Computed values

| compound | symmetry | case | method | remark | result | experimental value |
|---|---|---|---|---|---|---|
| yttrium scandium vanadium oxide YScV2O8 | I-4m2, no. 119 | - | PBEsol | - | transverse speed of sound in a polycrystal 3.583 km/s; elastic Debye temperature 517.5 K | - |
| sodium lanthanum telluride NaLaTe2 | P-3m1, no. 164 | - | evGW0@r2SCAN | - | theoretical smallest direct gap 3.072 eV | - |
| scandium hafnium nitride Sc2HfN2 | Immm, no. 71 | - | LDA | - | energy of formation -1.87 eV/atom | - |
| zinc molybdenum oxide Zn2MoO5 | C2, no. 5 | pressurized to 6 GPa | HSE06 | without LO-TO splitting | top optical phonon 878 cm-1 | - |
| MgZn4Se3Te2 | R3m | - | HSE06 | - | theoretical smallest direct gap 1.692 eV; hole mass (harmonic mean over directions) 0.308 m_e | - |
| coesite (silicon dioxide) | - | biaxial ε∥ = -0.5%, (010) plane | vdW-DF3-opt1 | - | volume 11.4 Å³/atom | unstrained SiO2 (C2/c): volume = 11.38 Å³/atom (diffraction) |
| BiLiOSe | P4/nmm, no. 129 | - | TASK | doubtful | hole mass (harmonic mean over directions) 0.818 m_e | - |
| AgAlS2 (silver aluminum disulfide) | R-3m, no. 166 | uniaxial [1-100] strain of -3.6% | MACE-MPA-0 (machine-learned potential) | - | volume 19.7 Å³/atom | unstrained AgAlS2 (P3m1): volume = 18.14 Å³/atom (diffraction) |
| AlBr2I | P-1 | at 2 GPa | PET-OMat-S+D3(BJ) (machine-learned potential) | - | volume 30.4 Å³/atom | - |
| SrGeF6 | Fm-3m | - | HSE06 | - | volume 18.7 Å³/atom | - |
| TiSi2S6 | P-31m, no. 162 | - | vdW-DF2 | - | density of states within about 0.2 eV of the Fermi level 0.185 states/eV per atom; shear modulus (Hill average) 49.02 GPa; Young's modulus (Hill average) 123.2 GPa; elastic constant C11 154.1 GPa; elastic constant C12 55.94 GPa; elastic constant C13 52.13 GPa | - |
| ordered In0.75Ga0.25Sb | P-4m2, no. 115 | - | HSEsol | - | lowest optical phonon at the zone centre (negative if imaginary) 40.03 cm⁻¹ | - |
| ordered Sn0.75Ge0.25O2 | P-4m2, no. 115 | biaxial ε∥ = -2%, (110) plane | GW (G₀W₀@r2SCAN) | - | theoretical band gap 3.29 eV | - |
| calcium tin lead telluride Ca3Sn2PbTe6 | C2/m, no. 12 | - | HSE06 | - | energy of mixing from CaSnTe2 and CaPbTe2 in the P4/mmm structure 0.437 meV/atom | - |
| TaNb2W2Mo intermetallic | Amm2, no. 38 | - | GAM | - | density of states within about 0.2 eV of the Fermi level 0.782 states/eV per atom | - |
| potassium yttrium telluride KYTe2 | R-3m, no. 166 | - | PBEsol | - | theoretical band gap 1.14 eV | - |